Computed values

Within rev-vdW-DF2, AuNbS<sub>3</sub> [P2<sub>1</sub>/m, monoclinic] is found to have an E<sub>form</sub> of -0.71 eV/atom.
Mg<sub>2</sub>Cd<sub>8</sub>S<sub>6</sub>TeSe<sub>3</sub> [Pm, monoclinic] (under 6 GPa pressure) was studied in HSE06, where its computed electronic band gap equals 1.94 eV.
Within HISS, CoNi<sub>4</sub>Ag<sub>3</sub> [Cmmm, orthorhombic] is found to have a computed electronic band gap of 0.00 eV.
Within HSE06, MgNbCu<sub>2</sub> [Fm-3m, cubic] is found to have a wavenumber of the lowest-lying optical phonon at the Brillouin zone centre (negative if imaginary) of 136.0 cm-1.
Within PBEsol, La3Li3Bi4 [I-43d] is found to have a m<sub>h</sub>* (harmonic average over directions) of 0.426 m₀.
InGaAlTe4 [P-421m] (P-4 order with 33% unlike pairs) was studied in vdW-DF2 (remark: doubtful: it includes the strain energy of another functional's geometry), where its E<sub>form</sub> equals -0.29 eV/atom.
Within HSE06+D3(BJ), C<sub>8</sub>H<sub>9</sub>NSe [P-1, triclinic] is found to have a computed electronic band gap of 2.91 eV.
Within r²SCAN, Ti<sub>5</sub>Pt<sub>3</sub> [P-4m2, tetragonal] is found to have an E<sub>form</sub> of -0.88 eV/atom.
CsSnI<sub>2</sub>Br perovskite [P4/mmm, tetragonal] was studied in r²SCAN, where its volume per atom equals 45.5 Å3/atom.
Cs<sub>2</sub>SiS<sub>3</sub> [C2/m, monoclinic] was studied in HSE06, where its computed electronic band gap equals 4.07 eV.
Within PBEsol, Ge (germanium) is found to have a density of states within about 0.2 eV of the Fermi energy of 0.019 states/eV per atom, a Hill shear modulus of 47.20 GPa, a Young's modulus (Voigt–Reuss–Hill average) of 115.1 GPa, an elastic modulus C<sub>11</sub> of 115.0 GPa, an elastic modulus C<sub>12</sub> of 45.08 GPa and an elastic modulus C<sub>44</sub> of 57.72 GPa. In experiments on it, the shear modulus is 54.5 GPa (isotropic aggregate from single-crystal elastic constants), the Young's modulus is 131.7 GPa (298 K), the C11 is 128.5 GPa, the C12 is 48.3 GPa (single crystal, 300 K) and the C44 is 67.1 GPa (single crystal, 298 K).
Y3Tl [Pm-3m] (+0.75% biaxial strain in the (111) plane) was studied in r²SCAN (remark: without LO-TO splitting), where its top zone-centre optical mode equals 169 cm-1.
Within SevenNet-l3i5+D3(BJ) (machine-learned potential), ScO2 [C2/m] (-2.4% biaxial strain in the (001) plane) is found to have a strain energy per atom of 11.09 meV atom⁻¹ and a mean biaxial stress (tension positive) of -7.175 GPa.
Fe6Co2Pt3Ni [Amm2] (+2.25% biaxial strain in the (100) plane) was studied in SevenNet-l3i5 (machine-learned potential), where its strain energy per atom equals 7.640 meV atom⁻¹ and its mean biaxial stress (tension positive) equals 3.808 GPa.
β-indium(II) selenide ((0001)-plane biaxial strain: -1%) was studied in r2SCAN+D4, where its computed E<sub>g</sub> (direct) equals 1.075 eV. When InSe (P63/mmc) is measured, the band gap is 1.34 eV (as the energy of the lowest free exciton, at 17 K, by optical absorption, on a single crystal).
MnMo<sub>7</sub> [P4/mmm, tetragonal] (+1.6% equibiaxial strain in (100), other strain components zero) was studied in PBEsol (remark: doubtful), where its strain energy per atom equals 11.99 meV atom⁻¹.
CoNiC2 [No. 6] was studied in r²SCAN, where its power reflection coefficient at 589 nm equals 57.12 %, its refractive index at 589 nm equals 2.714, its 589 nm extinction coefficient equals 3.394, its refractive index at 193 nm equals 2.219 and its 193 nm extinction coefficient equals 1.593.
Within HSE06, BaAg2CuF8 [I-4] is found to have a net spin moment of 0.08 μB per atom.
Within WC, WOs<sub>3</sub>P<sub>6</sub>Sb<sub>2</sub> [Cm, monoclinic] (using the WMo<sub>3</sub>P<sub>6</sub>Sb<sub>2</sub> cell parameters) is found to have a density of states within about 0.4 eV of the Fermi energy of 0.472 states/eV per atom.
β-PbO [Pbcm] (+3.6% biaxial strain in the (100) plane, other dimensions held) was studied in MGGAC, where its effective mass of electrons equals 0.37 m₀.
CTe<sub>2</sub> (carbon ditelluride) [Pbcn, orthorhombic] ((001)-plane biaxial strain: +1.2%) was studied in TASK, where its computed E<sub>g</sub> (direct) equals 1.727 eV.
Within r2SCAN-L, Zr<sub>3</sub>TiS<sub>8</sub> [R-3m, rhombohedral] (under 3 GPa pressure) is found to have a computed E<sub>g</sub> (direct) of 0.394 eV.
Hf<sub>3</sub>Ge<sub>2</sub> [P4/mbm, tetragonal] ((001)-plane biaxial strain: -2.4%) was studied in HSE06, where its volume per atom equals 18.3 Å3/atom.
Mo4Rh8Co3Ir [Cm] was studied in r²SCAN, where its volume per atom equals 13.6 Å3/atom.
Within EAM (force field), D019 MoCo<sub>3</sub> (-2% uniaxial deformation along [1-100]) is found to have a strain energy per atom of -50.29 meV atom⁻¹ and a uniaxial normal stress (compression negative) of 5.437 GPa.
Within r²SCAN, Au<sub>4</sub>AlGa [Pmc2<sub>1</sub>, orthorhombic] is found to have a volume per atom of 17.0 Å3/atom.
LaBiO<sub>2</sub>Te [P2<sub>1</sub>/m, monoclinic] was studied in HSE06, where its lowest photon energy hν with α ≥ 10 μm⁻¹ equals 3.106 eV, its power reflection coefficient at 589 nm equals 26.92 %, its refractive index at 589 nm equals 3.156, its 589 nm extinction coefficient equals 0.000, its refractive index at 193 nm equals 1.682 and its 193 nm extinction coefficient equals 1.722.
Within SCAN, TaTiW<sub>2</sub> [Fm-3m, cubic] is found to have a density of states within about 0.2 eV of the Fermi energy of 1.169 states/eV per atom and a Fermi velocity averaged over the Fermi surface of 5.328 10⁵ m/s.
Ta<sub>3</sub>NbO<sub>6</sub> [P-1, triclinic] (-2.4% uniaxial deformation along [100]) was studied in HSE06, where its computed electronic band gap equals 0.86 eV.
Within HSE06, Rh6PdCu [C2/m] is found to have a density of states within about 0.4 eV of the Fermi energy of 0.873 states/eV per atom.
Within HSE06, Al3BAs4 [R3m] is found to have a computed E<sub>g</sub> (direct) of 1.138 eV and a m<sub>h</sub>* (harmonic average over directions) of 0.238 m₀.
PbH<sub>4</sub>O<sub>2</sub>Br<sub>2</sub> [C2/m, monoclinic] was studied in DD-RSH-CAM, where its computed E<sub>g</sub> (direct) equals 6.111 eV.